DFT results

When AlIr$_{6}$Zr (space group P4/mmm) is calculated with MGGAC, the density of states within about 0.2 eV of the Fermi level is 0.740 states/eV per atom.
When Nb3Co3Ge2Si (space group P-62m) (on the lattice of Nb3Ru3Ge2Si) is calculated with mBEEF, the density of states within about 0.2 eV of the Fermi level is 0.723 states/eV per atom, the spin polarisation near the Fermi level is 9.51 % and the largest spin moment on one atom is 1.503 μB.
We ran DFT-LDA on HgNiPt$_{4}$ (space group P4/mmm) and found that its density of states within about 0.2 eV of the Fermi level is 1.075 states/eV per atom, its shear modulus (Hill average) is 58.85 GPa, its Young's modulus (Hill average) is 163.8 GPa, its elastic constant C11 is 362.5 GPa, its elastic constant C12 is 183.0 GPa and its elastic constant C13 is 221.0 GPa.
When Ir$_{2}$ScHf (space group Fm$\bar{3}$m) is calculated with AM05, the density of states within about 0.2 eV of the Fermi level is 0.776 states/eV per atom and the mean Fermi velocity is 4.931 10⁵ m/s.
When Ga$_{2}$Cu$_{2}$La (space group P4/nmm) (lattice parameters set to LaIr$_{2}$Ga$_{2}$ values) is calculated with vdW-DF2, the density of states within about 0.2 eV of the Fermi level is 0.710 states/eV per atom.
We ran TPSS on O (space group I4/mmm) (at 2 GPa) and found that its density of states within about 0.2 eV of the Fermi level is 0.373 states/eV per atom and its mean Fermi velocity is 5.762 10⁵ m/s.
When NiAs-type AlAs (space group P63/mmc) (-2% biaxial strain in the (0001) plane) is calculated with HSE, the density of states within about 0.2 eV of the Fermi level is 0.165 states/eV per atom, the mean Fermi velocity is 6.696 10⁵ m/s and the mean in-plane stress, positive in tension is -3.816 GPa.
We ran N12 on MnCo4Pt (space group P2/m) and found that its density of states within about 0.2 eV of the Fermi level is 1.031 states/eV per atom, its spin polarisation near the Fermi level is -58.52 % and its largest spin moment on one atom is 3.150 μB.
When Ru$_{2}$MoB$_{4}$ (space group Immm) is calculated with WC, the density of states within about 0.2 eV of the Fermi level is 0.473 states/eV per atom.
We ran GGA-PBEsol on NiIr$_{5}$Ge$_{4}$ (space group Pm) and found that its density of states within about 0.2 eV of the Fermi level is 0.749 states/eV per atom.
We ran r²SCAN on Mn$_{3}$SiTe$_{4}$ (space group I$\bar{4}$2m) (remark: not the ground state) and found that its density of states within about 0.2 eV of the Fermi level is 0.619 states/eV per atom, its spin polarisation near the Fermi level is -68.50 % and its largest spin moment on one atom is 4.079 μB.
When Ti$_{3}$HfC$_{2}$N$_{2}$ (space group Pmmm) ((001) biaxial strain, ε = +0.5%) is calculated with MS2, the density of states within about 0.2 eV of the Fermi level is 0.279 states/eV per atom.
We ran GGA-PBEsol on IrRhGe4 (space group P4/mmm) and found that its density of states within about 0.2 eV of the Fermi level is 0.404 states/eV per atom.
We ran SG4 on Co$_{3}$ZrGe$_{2}$Si$_{2}$ (space group Pm) and found that its density of states within about 0.2 eV of the Fermi level is 0.695 states/eV per atom.
When CdNiCe (space group P$\bar{6}$2m) is calculated with r²SCAN, the density of states within about 0.2 eV of the Fermi level is 1.428 states/eV per atom.
When CrB-type VB is calculated with vdW-DF3-opt2, the density of states within about 0.2 eV of the Fermi level is 0.307 states/eV per atom and the mean Fermi velocity is 3.986 10⁵ m/s.
We ran DFT-LDA on PbGe$_{3}$ (space group P$\bar{4}$m2) (lattice parameters set to SnGe$_{3}$ values) and found that its density of states within about 0.2 eV of the Fermi level is 0.084 states/eV per atom.
We ran rVV10 on SnTi$_{2}$S$_{4}$Te$_{2}$ (space group Cm) and found that its density of states within about 0.2 eV of the Fermi level is 0.301 states/eV per atom.
When Ni2AgIr4 (space group Imm2) is calculated with vdW-DF3-opt2, the density of states within about 0.2 eV of the Fermi level is 1.208 states/eV per atom.
We ran DFT-LDA on Ti2VSi3 (space group Amm2) (+1% biaxial strain in the (010) plane) and found that its density of states within about 0.2 eV of the Fermi level is 0.624 states/eV per atom, its energy relative to the unstrained cell is 1.733 meV/atom and its mean in-plane stress, positive in tension is 2.182 GPa.
We ran r²SCAN on Pt$_{3}$RhLa$_{2}$Ge$_{4}$ (space group P$\bar{4}$m2) (lattice parameters set to La$_{2}$RhPt$_{3}$Si$_{4}$ values) (remark: doubtful) and found that its density of states within about 0.2 eV of the Fermi level is 0.530 states/eV per atom.
We ran r2SCAN+D3(BJ) on TiSe$_{2}$ (space group R$\bar{3}$m) (+2.4% biaxial strain in (0001), no Poisson relaxation) (remark: doubtful: the average over energy may be far from the value at the Fermi level itself, and can even change the other way) and found that its density of states within about 0.2 eV of the Fermi level is 0.164 states/eV per atom.
We ran WC on MgScAl6 (space group P4/mmm) (+0.5% biaxial strain in the (001) plane) and found that its density of states within about 0.2 eV of the Fermi level is 0.420 states/eV per atom.
When SrZnO2 (space group P4/mmm) is calculated with v2-sregTM, the density of states within about 0.2 eV of the Fermi level is 0.087 states/eV per atom.
We ran GGA-PBEsol on Au$_{4}$Pd (space group Immm) and found that its density of states within about 0.2 eV of the Fermi level is 0.355 states/eV per atom.
We ran optPBE-vdW on S (space group I4/mmm) (at 1 GPa) and found that its density of states within about 0.2 eV of the Fermi level is 0.348 states/eV per atom and its mean Fermi velocity is 8.313 10⁵ m/s.
We ran HLE17 on Zn$_{3}$Pt$_{4}$Mg (space group I4/mmm) and found that its density of states within about 0.2 eV of the Fermi level is 0.192 states/eV per atom.
We ran PBEsol+SOC on FeCo3Si2 (space group C2/m) (at 10 GPa) and found that its density of states within about 0.2 eV of the Fermi level is 0.846 states/eV per atom, its largest spin moment on one atom is 2.235 μB and its largest orbital moment on one atom, in size is 0.066 μB.
We ran MS2 on Ga$_{2}$ZnTa (space group P4/mmm) (lattice parameters set to TaZnAl$_{2}$ values) and found that its density of states within about 0.2 eV of the Fermi level is 0.491 states/eV per atom.
We ran DFT-LDA on CoMnGe (space group I4mm) and found that its density of states within about 0.2 eV of the Fermi level is 0.821 states/eV per atom, its mean Fermi velocity is 2.423 10⁵ m/s, its spin polarisation near the Fermi level is 36.63 %, its largest spin moment on one atom is 1.625 μB, its magnetocrystalline anisotropy (positive for an easy axis) is 0.105 meV/atom and its magnetocrystalline anisotropy per volume (positive for an easy axis) is 1.496 MJ/m³. When CoMnGe (hexagonal Ni2In-type, P63/mmc) is measured, the ordered moment is 2.4 μB (for Mn, NMR).
We ran MS-PBEl on Au$_{5}$PtPdFe (space group Pmm2) (remark: not the ground state) and found that its density of states within about 0.2 eV of the Fermi level is 0.488 states/eV per atom, its spin polarisation near the Fermi level is -31.64 % and its largest spin moment on one atom is 3.308 μB.
When Pt2AuAl (space group P4/mmm) is calculated with GGA-PBEsol, the density of states within about 0.2 eV of the Fermi level is 0.258 states/eV per atom, the shear modulus (Hill average) is 58.21 GPa, the Young's modulus (Hill average) is 160.0 GPa, the elastic constant C11 is 313.0 GPa, the elastic constant C12 is 138.9 GPa and the elastic constant C13 is 187.4 GPa.